Computed values

When CsSe2O6 [Fd-3m] is calculated with MACE-MPA-0 (machine-learned potential), the single-crystal elastic constant C44 is 64.37 GPa, the Poisson's ratio (Hill) is 0.226, the longitudinal sound speed in the polycrystalline material is 6.050 km s⁻¹, the vt (polycrystal) is 3.600 km s⁻¹ and the Debye characteristic temperature from elastic data is 493.6 K.
We ran HSE06@PBE on an ultrathin sheet of ordered Cd0.5Hg0.5Br2 and found that its electron affinity χ is 4.30 eV.
When B2 cesium iodide is calculated with SevenNet-l3i5+D3(BJ) (machine-learned potential), the atomic volume is 47.4 A^3/atom. Measurements on it find a volume of 47.62 Å³/atom (diffraction).
We ran rev-vdW-DF2 on orthorhombic palladium disulfide (-0.5% biaxial strain parallel to (001)) (remark: doubtful) and found that its N(E) within ~0.4 eV of EF is 0.142 states/eV per atom.
We ran GGA-PBE on CdIn2Se4 [Fmm2] and found that its calculated electronic band gap is 0.75 eV. Experimentally, CdIn2Se4 (α, P-42m) has a band gap of 1.55 eV (indirect, photoconductivity).
We ran GGA-PBE on Ba2ZrTiO6 [Pmm2] (at 9 GPa) and found that its atomic volume is 13.4 A^3/atom.
We ran PBE+U on MnTi3Cs2O9 [C2/m] and found that its atomic volume is 16.2 A^3/atom.
We ran GGA-PBE on ordered Ge0.625Si0.375 [P3m1] and found that its calculated electronic band gap is 0.31 eV.
We ran B3LYP on ordered Sc0.5In0.5N [P3m1] (-1.5% biaxial strain parallel to (0001)) and found that its calculated lowest direct bandgap is 2.999 eV.
We ran GGA-PBE on RhAl [P-6m2] and found that its N(E) within ~0.2 eV of EF is 0.709 states/eV per atom and its mean carrier speed at the Fermi energy is 4.988 10⁵ m/s.
We ran r2SCAN+rVV10 on Ge2Ga2Te5 [P-3m1] (+2% biaxial strain parallel to (0001)) and found that its average in-plane normal stress (+ tensile, − compressive) is 1.799 GPa.
When ordered NiGe0.5Si0.5 [P21/m] (+2.4% [100] uniaxial strain) is calculated with LAK, the N(E) within ~0.2 eV of EF is 0.287 states/eV per atom.
When BaFCl [P4/nmm] (at the lattice parameters of PbFCl) is calculated with GGA-PBE, the calculated lowest direct bandgap is 5.141 eV.
We ran GGA-PBE on ZnMg2O3 [P-6m2] (-1% biaxial strain parallel to (0001)) and found that its average electron effective mass is 0.29 mₑ.
When AlB3N4 [Imm2] (at p = 1.5 GPa) is calculated with rev-vdW-DF2 (remark: doubtful), the harmonic mean of the directional hole effective masses is 1.073 mₑ.
When MoHfS4 [P-6m2] (-0.5% biaxial strain parallel to (0001)) is calculated with PBE+D3(BJ), the a is 3.308 Å, the unit cell dimension c is 12.04 Å, the volumetric mass density is 5.861 g/cc, the average nearest-neighbor distance is 2.470 Å, the smallest first-neighbour distance of sulfur is 2.436 Å and the longest S–neighbour distance in the first coordination sphere is 2.503 Å.